Crystal, Symmetry, Case, Functional, Remark, Result, measured
TaMo3Se8, P-6m2, "Bi substituting for Se (site 3 of 4), 3.12% Bi", rev-vdW-DF2, -, D(E) averaged from about 0.4 eV below to about 0.4 eV above E_F 0.312 states/eV per atom, -
S5 Ta1 Te3 W3, "Pm, monoclinic", "neutral Te vacancy defect (site 1 of 3), 24 atoms per supercell", BEEF-vdW, -, D(E) averaged from about 0.4 eV below to about 0.4 eV above E_F 0.405 states/eV per atom, -
C2 Ti1 W1, "Pmm2, orthorhombic", "neutral antisite Ti on the W sublattice, 32 atoms per supercell", PBEsol, -, D(E) averaged from about 0.4 eV below to about 0.4 eV above E_F 0.747 states/eV per atom, -
Fe1 Mn4 Ni5, "C2/m, monoclinic", "neutral Ni vacancy defect (site 3 of 3), 30 atoms per supercell", HSE06, -, D(E) averaged from about 0.4 eV below to about 0.4 eV above E_F 0.207 states/eV per atom; DOS spin polarization near E_F 7.99 %; M_tot per cell 74 Bohr magnetons; max. atomic spin moment m_s 4.097 Bohr magnetons, -
Al1 Co2 Fe1, "Fm3̄m, cubic", -, BEEF-vdW, -, D(E) averaged from about 0.4 eV below to about 0.4 eV above E_F 0.391 states/eV per atom; DOS spin polarization near E_F 6.56 %; max. atomic spin moment m_s 2.762 Bohr magnetons, "CoFe0.5Al0.5 (Pm-3m): ordered moment = 2.68 μB (film, 10 nm, for Fe, 300 K, XMCD sum rules)"
C2 Ga1 Ge1 Ta4, "P6̄m2, hexagonal", "vanadium-for-Ta substitution (site 2 of 2), 1 in every 16 substituted", r2SCAN, -, D(E) averaged from about 0.4 eV below to about 0.4 eV above E_F 0.394 states/eV per atom, -
Co1 Sn2, "I4/mcm, tetragonal", "Ga-for-Co substitution, 1 in every 8 substituted", PBEsol, -, D(E) averaged from about 0.4 eV below to about 0.4 eV above E_F 0.545 states/eV per atom, -
Hf1 N5 Y4, "I4/m, tetragonal", "B-for-N substitution (next to 2 Hf and 4 Y), 1 in every 15 substituted", HSE06, -, D(E) averaged from about 0.4 eV below to about 0.4 eV above E_F 0.086 states/eV per atom, -
Al3 Ir1 Rh2, "P4/mmm, tetragonal", "neutral Ir vacancy defect, 24 atoms per supercell", PBEsol, -, D(E) averaged from about 0.4 eV below to about 0.4 eV above E_F 0.303 states/eV per atom, -
Ge3 O1 Ti5, "P6₃/mcm, hexagonal", -, PBEsol, -, D(E) averaged from about 0.4 eV below to about 0.4 eV above E_F 0.568 states/eV per atom, -
Co2 Rh1, "Fd3̄m, cubic", -, optPBE-vdW, -, D(E) averaged from about 0.4 eV below to about 0.4 eV above E_F 1.221 states/eV per atom; DOS spin polarization near E_F -64.95 %; max. atomic spin moment m_s 1.819 Bohr magnetons, -
WMoGeSi3, P4/mmm, "neutral Si vacancy (next to 1 Mo, 5 Si and 4 W), 48-atom cell", optPBE-vdW, -, D(E) averaged from about 0.4 eV below to about 0.4 eV above E_F 0.270 states/eV per atom, -
B8 Co3 Fe5, "Cm, monoclinic", "Pd-for-Co substitution (site 1 of 2), 1 in every 6 substituted", r2SCAN, doubtful, D(E) averaged from about 0.4 eV below to about 0.4 eV above E_F 0.536 states/eV per atom; DOS spin polarization near E_F -28.56 %; M_tot per cell 16.43 Bohr magnetons; max. atomic spin moment m_s 2.230 Bohr magnetons, -
La1 N2 Rh2 Sr1, "P4̄m2, tetragonal", "neutral N interstitial, 24 atoms per supercell", r²SCAN-L, -, D(E) averaged from about 0.4 eV below to about 0.4 eV above E_F 0.466 states/eV per atom, -
B2 C1 Y1, "Pbam, orthorhombic", "P-for-B substitution (next to 1 B and 2 C), 1 in every 16 substituted", PBEsol, -, D(E) averaged from about 0.4 eV below to about 0.4 eV above E_F 0.221 states/eV per atom, -
Nb4 O12 Sr3, "Im3̄, cubic", -, r2SCAN, -, D(E) averaged from about 0.4 eV below to about 0.4 eV above E_F 0.175 states/eV per atom, -